RhTa, film, in (001) orientation,, ~11 Å slab cut parallel to {0001} of the hexagonal parent structure, with Ir occupying the outermost Rh sites; LDA (VWN) (remark: doubtful: the cells may differ in a second way, such as a distortion that only some of them made, so their differences needn't come from the stated change); N(E) within ~0.2 eV of E_F: 0.687 states/eV per atom
CdPb2SeTe2(100) surface in Imm2, 8.7 Å thick layer; DFT-HSE06 (remark: doubtful: it includes the strain energy of another functional's geometry); surface energy σ: 0.2 J/m^2
ZnNiRuHf in Pmmm, Ni-site Li, substitution level 1/8; r2SCAN+rVV10; N(E) within ~0.4 eV of E_F: 0.310 states/eV per atom
AuLuBaTe3 in Cmcm; r2SCAN0; computed E_gap: 2.1 eV
Sn4PtS9Se in Cm, sheet, 2 layers; r2SCAN+D3(BJ); average nearest-neighbor distance ⟨d_NN⟩: 2.510 Å; distance between the outermost atomic planes: 8.949 Å; mean interlayer d-spacing: 5.910 Å
ScInGaAlO6 in R3; DFT-HSE06; computed E_gap: 4.5 eV
Hf2TiC3 in P-3m1, neutral Hf vacancy (site 2 of 2), 48-atom cell, from the pure elements; DFT-HSE06 (remark: doubtful: it includes the strain energy of another functional's geometry); E_form: 11.0 eV
Al5GaAsP5 in R3; DFT-r2SCAN; harmonic mean of the directional hole effective masses: 0.425 m_e; 50th-percentile optical transition energy: 5.160 eV; ΔH_mix relative to Ga6AsP5 (R3) and Al6AsP5 (R3): 3.526 meV atom⁻¹
IrCaP(001) surface in P213, 9.2 Å thick layer; DFT-HSE06; workfunction: 3.9 eV
Ta2Ti3C4 in C2/m, Ta-site Nb, substitution level 1/6; DFT-r2SCAN; N(E) within ~0.4 eV of E_F: 0.321 states/eV per atom
orthorhombic CuGeO3 in Pmma, Cl substituting for O (3-fold site), 1 in 24; r2SCAN+D3(BJ)-ATM (remark: not the ground state); M_tot per cell: 7 Bohr magnetons; largest atomic spin magnetic moment: 0.699 Bohr magnetons
Sn4RhLa2(110) surface in Amm2, 8.1 Å thick layer; r2SCAN+SOC; workfunction: 3.6 eV
LaGe3 in R-3m; DFT-r2SCAN (remark: doubtful: the k-mesh, or the interpolation on it, may be too coarse); cell length a: 6.433 Å; c-axis length: 22.02 Å; vs observed: a = 6.376, c = 22.272 Å (powder X-ray diffraction)
Zn3Cd3Se5Te in P3m1, Zn-site Au (site 2 of 3), substitution level 1/12; DFT-r2SCAN (remark: doubtful: the moment doesn't fit the electron count, so bands are partly filled on this k-mesh); M_tot per cell: 0.540 Bohr magnetons; largest atomic spin magnetic moment: 0.093 Bohr magnetons
Ir2Co4Ni in Imm2; DFT-r2SCAN; net spin moment: 1.4 μB per atom
MgLa2GeO6 in R-3; DFT-HSE06; computed largest E_g near the Fermi energy: 6.196 eV; computed ε(lowest unoccupied) − ε(highest occupied): 6.196 eV
NbGeAs(100) surface in P4/nmm, 5.3 Å thick layer; DFT-PBEsol; workfunction: 4.6 eV
InVSe2 in P-6m2; DFT-PBEsol (remark: without LO-TO splitting); highest-frequency Γ mode without LO–TO splitting: 384 cm^-1
InAg5Sr, film, in (100) orientation,, thickness t ≈ 7 Å; DFT-HSE06; N(E) within ~0.2 eV of E_F: 0.292 states/eV per atom
GaAl4P2Sb3 in Cm; DFT-PBEsol; average volume per atom: 25 Å³/atom
PbSiGe3O9 in P-6c2; DFT-PBEsol; electron band mass: 0.78 m_e
PtSe4 in P21/c, free-standing 2D crystal, 2-layer; rVV10; cleaving energy: 0.5 J/m^2
Nb2ZrTe6 in C2/m, free-standing 2D crystal, 2-layer; HSEsol; workfunction: 5.0 eV
MnZrSr2O6 in Fm-3m, O-site S, substitution level 1/24; PBEsol+DMFT (remark: not the ground state); largest long-lived d-shell local moment in the paramagnetic state: 2.959 Bohr magnetons; maximum equal-time d-shell moment: 3.158 Bohr magnetons